Li2O in Fm-3m by PBE+D3 (remark: without LO-TO splitting) → highest optical phonon frequency at Γ 564 cm⁻¹; vs observed: highest zone-centre phonon = 520 cm⁻¹ (antifluorite, powder, Raman spectroscopy)
TaMoSe4 in P-6m2 by r2SCAN+rVV10 → density of electronic states g(E) within roughly 0.2 eV on either side of the Fermi level 0.408 states/eV per atom
ordered Si0.5Ge0.375Sn0.125 in Cm, [010] axis strained uniaxially by +1.6% by PBE → ΔE vs. the undeformed cell 2.257 meV atom⁻¹, applied uniaxial stress (σ > 0 for tension) 1.936 GPa
ordered Sn0.5Si0.5O2 in P21/c, biaxial ε_∥ = +1.2%, (001) plane by rigid-ion Morse (force field) → volume 10.2 Å³/atom